{"compound": "rock-salt GaN(001) surface", "space_group": "Fm-3m", "system": "12.7 Å thin film", "method": "DFT-PBEsol", "ionization potential [eV]": 4.74, "experiment": "GaN (P63mc): ionisation energy = 7.5 eV (p-type; sum of electron affinity and band gap)"}
{"compound": "NiSeTe", "space_group": "P3m1", "method": "r²SCAN+D3(BJ)", "lattice constant a [Å]": 3.699, "lattice constant c [Å]": 5.053}
{"compound": "3R-MoS2", "space_group": "R3m", "system": "sheet, 3 layers", "method": "DFT-HSE06", "remark": "doubtful", "ionization potential [eV]": 5.82, "experiment": "MoS2 (2H monolayer, P63/mmc): ionisation energy = 6.02 eV (monolayer, UPS)"}
{"compound": "NaLiMn2S4", "space_group": "Pmm2", "system": "As substituting for S (site 1 of 4), 12.5% As", "method": "DFT-PBE", "remark": "not the ground state", "lattice constant a [Å]": 3.520, "lattice constant b [Å]": 5.231, "lattice constant c [Å]": 7.770, "mean distance from the doped site to its 2 nearest neighbours [Å]": 2.468, "change in volume per atom [%]": 1.490}
{"compound": "CdO4SiZn", "space_group": "I2_12_12_1", "method": "DFT-PBEsol", "lattice constant a [Å]": 6.712, "lattice constant b [Å]": 7.040, "lattice constant c [Å]": 7.425}
{"compound": "N2SiZn", "space_group": "P3m1", "system": "neutral silicon vacancy (V_Si), 36-atom supercell", "method": "DFT (LDA)", "remark": "doubtful: the moment doesn't fit the electron count, so bands are partly filled on this k-mesh", "net spin moment of the cell [μB]": 1.315, "largest spin moment on one atom [μB]": 0.205}
{"compound": "PtPdSi", "space_group": "C2/m", "system": "(010) surface, 3.9 Å film", "method": "DFT-r2SCAN", "remark": "doubtful: it includes the strain energy of another functional's geometry", "surface energy [J/m2]": 1.48}
{"compound": "L12 HfIr3", "system": "scandium incorporated on the hafnium sublattice (Sc_Hf), substituted fraction x = 1/8", "method": "DFT-r2SCAN", "density of states within about 0.4 eV of the Fermi level [states/eV per atom]": 0.744}
{"compound": "Tl3VSe4", "space_group": "I-43m", "method": "TPSS", "calculated band gap [eV]": 1.57}
{"compound": "F4InNa", "space_group": "R-3m", "system": "cadmium incorporated on the indium sublattice (Cd_In), substituted fraction x = 1/4", "method": "HSE06@PBE", "calculated widest gap near the Fermi level [eV]": 5.163, "calculated gap between filled and empty levels [eV]": 1.004, "net spin moment of the cell [μB]": 1, "largest spin moment on one atom [μB]": 0.174}
{"compound": "ZrTa5C6", "space_group": "P-3m1", "system": "neutral Ta vacancy (site 1 of 3), 36-atom cell", "method": "DFT-r2SCAN", "mean outward shift of the defect site's first shell of neighbours [Å]": 0.076, "largest shift of a host atom [Å]": 0.098}
{"compound": "Cl3CsSr(110) surface", "space_group": "Cmcm", "system": "4.1 Å thin film", "method": "DFT-PBEsol", "calculated band gap [eV]": 4.25}
{"compound": "Hf6S6SeTe5", "system": "sheet", "method": "HSEsol", "remark": "doubtful: it includes the strain energy of another functional's geometry", "energy of mixing from HfSeS and HfTeS as such sheets [meV/atom]": 0.042}
{"compound": "GeSb2Se4", "space_group": "R-3m", "method": "PET-OMAD-S (machine-learned potential)", "remark": "doubtful: it relaxed to a cell whose proportions differ from the given one's by over 8%", "bulk modulus [GPa]": 51}
{"compound": "Rh2O3(III)-type In2O3", "method": "DFT (LDA)", "calculated widest gap near the Fermi level [eV]": 0.946, "calculated gap between filled and empty levels [eV]": 0.946, "experiment": "In2O3 (cubic bixbyite, Ia-3): band gap = 2.9 eV"}
{"compound": "GeBi2Te4", "space_group": "R-3m", "system": "sheet, 1 layer", "method": "LAK", "ionization potential [eV]": 5.28}